Simulation summary

Formula  Space group  Case  Theory  Remark  Work function [eV]  observed
molybdenum ditelluride  -  isolated sheet  LDA  -  4.76  -
Zr2CN  P4/mmm  (110) surface, 9.3 Å film  PBE  -  2.98  -
(001) silicon-II surface  -  7.9 Å film  BLYP  -  4.13  Si (Fd-3m): work function = 4.8 eV (single crystal, (001) face, clean 2x1 reconstructed surface, doping below 1e18 cm-3, photoemission yield spectroscopy)
NbWSi4  -  (010) film, about 12 Å thick ({001} on the underlying tetragonal axes)  r2SCAN  -  4.37  -
(001) C49 zirconium disilicide surface  -  7.3 Å film  PBEsol  -  4.34  ZrSi2 (Cmcm): work function = 3.95 eV
SbVC2  R3m  isolated sheet, 4 layers  PBE  doubtful  5.58  -
WTa2Si6  -  film with its surfaces parallel to the (001) planes, about 13 Å thick ({0001} on the underlying hexagonal axes), with Hf for the outermost Ta  PBE  -  3.39  -
(001) ZnHg2Be surface  P2_1  12.6 Å film  PBE+D3(BJ)  -  4.32  -
tungsten dioxide  -  point defect P_O in a sheet, 12.5% P  PBEsol  doubtful  6.71  -
1T-vanadium ditelluride  -  isolated sheet, 4 layers  rev-vdW-DF2  -  4.86  VTe2 (P-3m1): work function = 4.7 eV (film, 1 layer, (001) face, 300 K, synchrotron photoemission)
HfWC  P3m1  (11-20) surface, 7.7 Å film  PW91  -  3.03  -
(10-10) ZnMnTe2 surface  P-3m1  10.7 Å film  LDA  -  5.05  -
(010) NiCo2Fe3 surface  Cmmm  11.7 Å film  r2SCAN+rVV10  -  4.86  -
(11-20) ordered Ge0.5Si0.5C surface  R3m  7.9 Å film  PBE  -  4.65  -
(110) B1 cadmium selenide surface  -  9.9 Å film  PBEsol  -  4.92  -
(001) Cu2As surface  P4/nmm  11.9 Å film  PBE+D3(BJ)  -  4.67  -
In  Im-3m  (001) surface, 13.3 Å film  PBE  -  3.78  In (tetragonal, In type, I4/mmm): work function = 4.08 eV
CuY  -  film with its surfaces parallel to the (110) planes, about 7 Å thick  LDA  -  3.44  -
Td-tungsten ditelluride  -  isolated sheet, 3 layers  r2SCAN+rVV10  doubtful: the result may have an error that comes from the set-up or the analysis  4.57  WTe2 (Pmn21): work function = 4.9 eV ((001) face, laser ARPES)
(100) Mo3W2Nb surface  C2/m  14.2 Å film  PBEsol  -  4.18  -
(11-20) InTi2C MAX phase surface  -  7.8 Å film  PBE  -  3.33  -
(010) NiPdSi2 surface  Pmc2_1  11.7 Å film  LDA  -  4.48  -
AuTl2  I4/mcm  (101) surface, 4.5 Å film  optB88-vdW  -  3.60  -
(110) B2 CoHf surface  -  4.4 Å film  PBEsol  -  3.85  -
(10-10) NiAs-type chromium antimonide surface  -  10.3 Å film  PBEsol  -  4.86  -
(001) CrB-type vanadium monoboride surface  Cmcm  5.9 Å film  PBE  -  3.98  -
(110) Heusler FeCo2Si surface  -  7.9 Å film  PBE  -  4.82  -
(001) fcc silver surface  -  12.0 Å film  LDA  -  4.67  work function = 4.64 eV (fcc, single crystal, (001) face)
(111) titanium surface  Fm-3m  4.7 Å film  PBE  -  4.29  Ti (P63/mmc): work function = 4.3 eV (typical literature value)
(10-11) dibarium nitride surface  R-3m  10.1 Å film  rev-vdW-DF2  -  2.30  -
(0001) Ag3Au surface  P6_3/mmc  4.8 Å film  WC  -  4.77  -
(100) CuCo surface  C2/m  16.2 Å film  r2SCAN  -  4.85  -